Calculated properties

crystal  space group  system  theory  remark  result  measured
VW2Si6  I4/mmm  Nb substituting for V, 1 in 4  DFT (PBEsol)  -  DOS within ~0.4 eV of EF 0.247 states/eV per atom  -
Cs3PtO4  I4/mmm  -  r2SCAN meta-GGA  -  V/N 22.6 Å³/atom  -
Ca2PbBr6  -  Se substitutional on Br (next to 1 Ca and 2 Pb) in a sheet, 1 in 18  PET-OMat-S (machine-learned potential)  -  substitution energy 1.93 eV  -
M-gadolinium tantalate  -  Ir substitutional on Ta, 1 in 4  r2SCAN-L  -  largest on-site spin moment 6.742 Bohr magnetons  -
Ni3C (nickel carbide)  P6322  neutral C-on-Ni antisite defect, 24-atom cell, Ni-rich  HSE06 hybrid DFT  doubtful: it includes the strain energy of another functional's geometry  formation enthalpy 2.52 eV  -
Ti2TaSi5Ge  P1  -  WC  doubtful: it includes the strain energy of another functional's geometry  formation energy referenced to the C222 phases of Ti2TaGe6 and Ti2TaSi6 8.741 meV atom⁻¹  -
L12 Ni3Fe  -  -  optPBE-vdW  -  magnetic moment per atom 1.15 Bohr magnetons per atom  saturation moment per atom = 1.22 μB (single crystal, 300 K, atomically ordered, volume magnetization)
α-SrSiO3  C2/c  Sb substituting for Si (site 2 of 2), 1 in 6  HSE06 hybrid DFT  doubtful  calculated max. energy gap near EF 2.120 eV  -
Au3In5Sb  Imm2  -  HSE06 hybrid DFT  -  DOS within ~0.2 eV of EF 0.268 states/eV per atom  -
BiBr3 (bismuth bromide)  R-3  -  SCAN+rVV10  -  enthalpy of formation -0.93 eV/atom  BiBr3 (P21/c): formation enthalpy = -276 kJ/mol (at 298 K)
Pd2Ni5  R-3m  -  MACE-MPA-0 (machine-learned potential)  -  C44 76.49 GPa; Poisson's ratio νH in the Hill approximation 0.314  -
Ba2Sr2Se3Te  Pmmm  -  WC  -  calculated E_gap 1.75 eV  -
Mg2CdHg4Te7  R3m  neutral Te vacancy (site 3 of 7), 42-atom cell  HSE06 hybrid DFT  -  calculated max. energy gap near EF 0.879 eV; calculated HOMO-LUMO energy gap ΔEHL 0.879 eV  -
CoPtSe4  P2/m  two-dimensional crystal, 1 layer  optPBE-vdW  -  enthalpy of formation -0.19 eV/atom  -
CeCoC2(0 1 0)  Cc  13.0 Å film  HSE06 hybrid DFT  doubtful: it includes the strain energy of another functional's geometry  surface energy σ 1.47 J/m²  -
Ti2NbVO8  Immm  -  PBEsol+DMFT  -  maximum dynamically screened moment of a d shell in the paramagnetic state 1.908 Bohr magnetons; max. d-shell μ_inst 2.155 Bohr magnetons  -
Mg2WRh3  P4/mmm  -  optB88-vdW  -  DOS within ~0.4 eV of EF 0.621 states/eV per atom  -
Fe2CoAl4  I4/mmm  In substitutional on Al, 1 in 16  r2SCAN meta-GGA  -  substitution energy 1.50 eV  -
RhCo4(1 1 0)  I4/mmm  3.6 Å film  HSE06 hybrid DFT  doubtful: it includes the strain energy of another functional's geometry  surface energy σ 1.90 J/m²  -
RaAgSF  P4/nmm  (100) surface, 8.6 Å film  HSE06 hybrid DFT  -  ionisation energy 4.61 eV  -
HfZrS4  C2/c  sheet, 2 layers  r2SCAN+D3(BJ)  -  ionisation energy 6.73 eV  -
CdZn2O3  Cc  neutral Cd vacancy, 36-atom cell  DD-PBE0  -  calculated max. energy gap near EF 1.186 eV; calculated HOMO-LUMO energy gap ΔEHL 0.000 eV; total spin magnetic moment of the cell 2 Bohr magnetons; largest on-site spin moment 0.378 Bohr magnetons  -
Cu2TeBr6  R-3  neutral Br vacancy, 36-atom cell  rVV10  -  total spin magnetic moment of the cell 1 Bohr magnetons; largest on-site spin moment 0.303 Bohr magnetons  -
BaSrGeAs2  P21  -  mBEEF  -  strong-absorption edge at α = 10 × 10⁴ cm⁻¹ 1.440 eV; R(589 nm) 35.46 %; refractive index at a wavelength of 589 nm 3.568; extinction coefficient at 589 nm 1.117; refractive index at a wavelength of 193 nm 1.417; extinction coefficient at 193 nm 1.945  -